First-principles data

monoclinic Ga2Mn2Y2Ge [C2/m] by r²SCAN -> volume 18.7 Å³ per atom
orthorhombic Ni2LaAsN [Cmcm] by r²SCAN-L -> volume 14.7 Å³ per atom
rhombohedral Hf2Sc3N4 [R-3m] by N12 -> volume 12.5 Å³ per atom
CdPtSn [F-43m] by rVV10 -> volume 23.2 Å³ per atom
tetragonal Zn4MgSTe4 [I-4m2], +1.5% [110] uniaxial strain by r²SCAN -> volume 27.6 Å³ per atom
hexagonal Cu3Mo [P6_3/mmc] by EAM (force field) -> volume 12.9 Å³ per atom
tetragonal ScCd2LiTe4 [I-42m] by r²SCAN -> volume 34.3 Å³ per atom
MoCu4 [I4/m] by EAM (force field) -> volume 12.7 Å³ per atom
BaAl2HfO6 [R32] by GGA-PBEsol -> volume 10.7 Å³ per atom
Cu2ZnSnS4 [Pmn21] by PET-OMat-S+D3(BJ) (machine-learned potential) -> volume 19.5 Å³ per atom; vs experiment: Cu2ZnSnS4 (I-4): volume 20.02 Å³/atom (293 K, diffraction)
tetragonal Sc2OS2 [P4/nmm] by GGA-PBEsol -> volume 16.8 Å³ per atom
hexagonal SnNiAu [P-62m], (11-20) biaxial strain, ε = +1.6% by r²SCAN -> volume 17.0 Å³ per atom
orthorhombic Sc2SrS3O [Cmc2_1], (001) biaxial strain, ε = +0.75% by PET-OMat-S+D3(BJ) (machine-learned potential) -> volume 19.2 Å³ per atom
tetragonal LaTeSe2O [P4/nmm], (001) biaxial strain, ε = +0.75% by MACE-MPA-0 (machine-learned potential) -> volume 24.3 Å³ per atom
Ba5SrTi4O14 [Amm2] by GGA-PBEsol -> volume 13.8 Å³ per atom
triclinic Ta4WCrZr2C8 [P-1], (001) biaxial strain, ε = -3% by GGA-PBEsol -> volume 10.6 Å³ per atom